| Crystal | Symmetry | experiment | Method | Remark | ΔE_f [eV/atom] |
|---|---|---|---|---|---|
| B2 TiAu | - | - | DFT-r2SCAN | doubtful: it includes the strain energy of another functional's geometry | -0.3 |
| NbW2Mo | Pmmm | - | PET-OMat-S (machine-learned potential) | - | -0.1 |
| TiNbAlC | P-6m2 | - | DFT (LDA) | - | -0.7 |
| Tl6SeO6 | R-3 | - | DFT-PBE | - | -0.6 |
| Mn4GaAlP4 | C2/m | - | WC | doubtful: it includes the strain energy of another functional's geometry | -0.3 |
| MgBeSe2 | R-3m | - | PET-MAD-S 1.6 (machine-learned potential) | - | -0.9 |
| Ba2ZrTiO6 | Fm-3m | - | rSCAN | doubtful: it includes the strain energy of another functional's geometry | -3.6 |
| HgSiNBi | P3m1 | - | optB88-vdW | - | 0.5 |
| W2SSe3 | P-6m2 | - | PBE+D3(BJ) | - | -0.7 |
| NiSi | Pmmn | NiSi (Pnma): formation enthalpy -86.3 kJ/mol | MS2 | doubtful: it includes the strain energy of another functional's geometry | -0.3 |
| YCr3Fe9 | Imm2 | - | DFT-PBE | - | 0.0 |
| SrAl2ZrO6 | R32 | - | DFT-r2SCAN | doubtful: it includes the strain energy of another functional's geometry | -3.3 |
| Sb4STe5 | Pm | - | r2SCAN+D3(BJ) | doubtful: it includes the strain energy of another functional's geometry | -0.1 |
| CaF2 (calcium difluoride) | Pmc2_1 | CaF2 (fluorite, Fm-3m): formation enthalpy -4.2134 eV/atom (298 K) | PET-MAD-S 1.6+D3(BJ) (machine-learned potential) | - | -4.1 |
| ZrSnO4 | Pc | - | DFT-PBE | - | -2.5 |
| Fe2CoPd | I4/mmm | - | PET-OMat-S (machine-learned potential) | - | 0.0 |